Ba2HfS4 (space group I4/mmm) was studied in AM05, where its energy of formation equals -1.90 eV/atom.
Within DFT (PBEsol), tungsten (space group P6/mmm) is found to have a lowest optical phonon at the zone centre (negative if imaginary) of -205.9 cm⁻¹.
Within PET-OMat-S (machine-learned potential), Al7NAs6 (space group R3) is found to have a shear modulus (Hill average) of 43.46 GPa, a Young's modulus (Hill average) of 109.6 GPa, an elastic constant C11 of 141.9 GPa, an elastic constant C12 of 46.86 GPa, an elastic constant C13 of 38.38 GPa and an elastic constant C33 of 158.0 GPa.
Within DFT (PBEsol), AuCu2Hf3In3Pd3 (space group Imm2) is found to have an energy of formation of -0.50 eV/atom.
γ′-tetracobalt nitride (+1.5% (111) biaxial strain) was studied in TASK, where its net moment equals 1.41 μB/atom.
HfRh4Ta3 (space group Cm) was studied in optB88-vdW (remark: doubtful: it includes the strain energy of another functional's geometry), where its energy of mixing from TaRh and HfRh in the P21/m structure equals 33.86 meV/atom.
Cl6MgRbSb (space group P312) was studied in PET-OMat-S (machine-learned potential), where its volume equals 32.8 Å³/atom.
Within LAK, As4CuHf2 (space group P-4m2) is found to have a density of states within about 0.2 eV of the Fermi level of 0.167 states/eV per atom.
ScGe2TaO6 (space group Amm2) was studied in HSE06 hybrid DFT, where its computed band gap equals 4.01 eV.
Within HSE06 hybrid DFT, Bi2CsMg2Rb (space group P4mm) is found to have a computed band gap of 0.90 eV.
CdSeSn2Te2 (space group C2) was studied in r2SCAN+SOC (remark: doubtful: it includes the strain energy of another functional's geometry), where its energy of formation equals -0.34 eV/atom.
Within HSE06 hybrid DFT, Hg2Se2Te3Zn3 (space group R3m) is found to have an energy of formation of -0.52 eV/atom.
Within DFT (PBEsol), Mg4CdZnO6 (space group P2/m) is found to have a computed band gap of 2.43 eV.
Within evGW0@r2SCAN, Ag3PSe4 (space group Pmn21) is found to have a computed band gap of 1.34 eV.
V2PdN (space group P63/mmc) was studied in DFT (PBEsol), where its elastic constant C33 equals 421.5 GPa, its elastic constant C44 equals 86.92 GPa, its Poisson's ratio (Hill average) equals 0.300, its longitudinal speed of sound in a polycrystal equals 6.882 km/s, its transverse speed of sound in a polycrystal equals 3.675 km/s and its elastic Debye temperature equals 544.2 K.
Ba2BiF2SbZn2 (space group P4mm) was studied in PET-MAD-S 1.6 (machine-learned potential) (remark: without LO-TO splitting), where its top optical phonon equals 238 cm-1.
Within r2SCAN+SOC, Cd3Pb2Si2Sr2Zn (space group C2) is found to have a computed band gap of 0.00 eV.
Within HISS, BaZnGe (space group P63/mmc) (remark: without LO-TO splitting) is found to have a top optical phonon of 197 cm-1.
Within r2SCAN+SOC, NbSi6VW (space group Fmm2) is found to have a density of states within about 0.2 eV of the Fermi level of 0.298 states/eV per atom.
Within Hartree-Fock+SOC, cubic mercuric telluride (space group F-43m) is found to have a volume of 37.6 Å³/atom. In the lab, it shows a volume of 34.01 Å³/atom (diffraction).
Al4As4In3P3 (space group R3m) was studied in r2SCAN meta-GGA, where its computed band gap equals 1.34 eV.
Within r2SCAN+D4, BiCdPSi (space group I212121) (remark: doubtful: the gap is so narrow that the bands may be crossed or inverted) is found to have a computed smallest direct gap of 0.081 eV.
Within vdW-DF2, Hf3SSe4Te (space group P3m1) (-0.5% [11-20] uniaxial strain) is found to have a computed band gap of 0.00 eV.
Within HSE06 hybrid DFT, IrBiSe (space group P213) is found to have a computed band gap of 1.19 eV.
MgSnZr4 (space group I422) (using the Zr4AlSn cell parameters) was studied in r2SCAN meta-GGA, where its resistivity from phonons at 300 K (in the basal plane) equals 92.66 μΩ cm, its resistivity from phonons at 300 K (along c) equals 54.34 μΩ cm, its electron-phonon coupling constant λ equals 0.411 and its electrons' mean free path at 300 K equals 2.865 nm.
AlBaCuSi2 (space group I-4m2) (+1.6% [001] uniaxial strain) was studied in HSE06 hybrid DFT, where its density of states within about 0.2 eV of the Fermi level equals 0.160 states/eV per atom, its energy relative to the unstrained cell equals 1.391 meV/atom and its uniaxial stress, positive in tension equals 1.439 GPa.
TiCr2 (space group Fd-3m) (+1% uniaxial strain along [111], other dimensions held) was studied in DFT-LDA, where its computed band gap equals 0.00 eV.
Within SCAN+rVV10, Mo2SSe2Te (space group P3m1) is found to have a volume of 20.7 Å³/atom.
Within r2SCAN meta-GGA, AlAs5Ga2In2 (space group R3m) is found to have a lowest optical phonon at the zone centre (negative if imaginary) of 36.17 cm⁻¹, a mean lattice thermal conductivity at 300 K of 17.62 W/(m K), a lattice thermal conductivity across the c axis at 300 K of 20.38 W/(m K) and a mean lattice thermal conductivity at 300 K with a single isotope of each element of 17.75 W/(m K).
Within r2SCAN+SOC, CdP4Sb4Zn3 (space group P1) is found to have a volume of 23.9 Å³/atom.
Within mBEEF, MgO6Zn5 (space group P-3m1) (-0.5% [0001] uniaxial strain) is found to have a volume of 9.8 Å³/atom.
Al3Cu4Mo (space group P4/mmm) was studied in r2SCAN meta-GGA, where its density of states within about 0.2 eV of the Fermi level equals 0.513 states/eV per atom.